Ti,C-codoped wurtzite Al0.67Sc0.33N with 4.17% of the cation sites occupied by Ti and 4.17% of the anion sites by C, relaxed lattice parameters and positions (zero stress), one Al30Sc16Ti2C2N46 SQS, no configurational averaging / DFT (r2SCAN) (remark: not checked against measurements) / lattice constant a: 3.286 Å / lattice constant c: 4.986 Å
L12 ScPd3 / RPBE / a: 4.045 Å; vs observed: a = 3.958 Å (diffraction)
wurtzite GaN doped with 16.7% B on the cation sites, (0001)-oriented film at 0% biaxial strain, single Ga40B8N48 special quasirandom structure / r²SCAN+rVV10 (remark: not checked against measurements) / lattice constant a: 3.070 Å / lattice constant c: 5.040 Å
polar orthorhombic (Pca21) ZrO2 with Gd on 12.5% of the cation sites, Ge on 6.25% of the cation sites and compensating vacancies on 3.12% of the O sites, stress-free, one quasi-random Zr26Gd4Ge2O62 cell / DFT-LDA (remark: not checked against measurements; the polar phase is strongly distorted) / lattice constant a: 5.198 Å / unit-cell parameter b: 5.067 Å / lattice constant c: 5.086 Å
Nd-substituted polar orthorhombic HfO2 with Nd on 6.25% of cation sites and 1.56% of the O sites vacant to compensate it, relaxed lattice parameters and positions (zero stress), one Hf30Nd2O63 SQS, no configurational averaging / hybrid DFT (HSE06) (remark: not checked against measurements) / lattice constant a: 5.274 Å / unit-cell parameter b: 5.058 Å / lattice constant c: 5.101 Å
wurtzite AlN co-doped with 25% Mg and 25% Zr on the cation sublattice, with the dopants filling adjacent basal planes one after another, fully relaxed Al24Mg12Zr12N48 supercell / hybrid DFT (HSE06) (remark: not checked against measurements) / lattice constant a: 3.277 Å / lattice constant c: 5.240 Å
AlN:In (41.7 cat%), layered hexagonal structure with the layers fixed flat, relaxed lattice parameters and positions (zero stress), one Al28In20N48 SQS, no configurational averaging / DFT (r2SCAN) (remark: not checked against measurements) / lattice constant a: 3.468 Å / lattice constant c: 4.577 Å
RP Sr3Hf2O7, (001) film at +2% biaxial strain, space group Cmc21, the ideal Ruddlesden-Popper cell's axes a ≤ b / DFT-LDA (remark: not checked against measurements) / a: 4.125 Å / b lattice parameter: 4.125 Å / lattice parameter c: 20.214 Å / V per formula unit: 172.02 Å³ / average cation–anion–cation bond angle between linked octahedra: 159.2 °
half-Heusler MgPtSb / DFT (r2SCAN) / a: 6.2919 Å; vs observed: a = 6.263 Å (filled zincblende type)
TiO2 in the rutile structure with Zr occupying 1 of the Ti sites in 8 formula units, coherent (110) epilayer on SnO2, space group P1, axes referred to the ideal rutile cell, a ≤ b / DFT (PBEsol) (remark: not checked against measurements; functionals give different space groups; for one orientation of the dopants) / a: 4.622 Å / b lattice parameter: 4.624 Å / lattice parameter c: 3.211 Å / V per formula unit: 34.21 Å³ / maximum lattice angle deviation from 90°: 4.5 °
SrCu2As2 (I4/mmm) / DFT (r2SCAN) / a: 4.173 Å / lattice parameter c: 10.897 Å; vs observed: a = 4.272, c = 10.2 Å (ThCr2Si2-type tetragonal, 300 K, powder XRD)
wurtzite AlN with Sc on 8.33% of the cation sites, (0001) film at +1% biaxial strain, one quasi-random Al44Sc4N48 cell / DFT-LDA (remark: not checked against measurements) / lattice constant a: 3.157 Å / lattice constant c: 4.911 Å
polar orthorhombic (Pca21) ZrO2 with Al on 12.5% of the cation sites and Ta on 12.5% of the cation sites, stress-free, one quasi-random Zr24Al4Ta4O64 cell / DFT (r2SCAN) (remark: not checked against measurements) / lattice constant a: 5.340 Å / unit-cell parameter b: 4.984 Å / lattice constant c: 5.056 Å
rock-salt AlN co-doped with 16.7 at.% Mg and 16.7 at.% Hf (cation basis), relaxed lattice parameters and positions (zero stress), one Al32Mg8Hf8N48 SQS, no configurational averaging / DFT-LDA (remark: not checked against measurements) / lattice constant a: 4.165 Å
rock-salt AlN co-doped with 12.5 at.% Zn and 12.5 at.% Hf (cation basis), relaxed lattice parameters and positions (zero stress), one Al36Zn6Hf6N48 SQS, no configurational averaging / DFT-LDA (remark: not checked against measurements) / lattice constant a: 4.131 Å
In-substituted polar orthorhombic HfO2 with In on 18.8% of cation sites and 4.69% of the O sites vacant to compensate it, relaxed lattice parameters and positions (zero stress), one Hf26In6O61 SQS, no configurational averaging / r²SCAN+rVV10 (remark: not checked against measurements) / lattice constant a: 5.199 Å / unit-cell parameter b: 5.059 Å / lattice constant c: 5.090 Å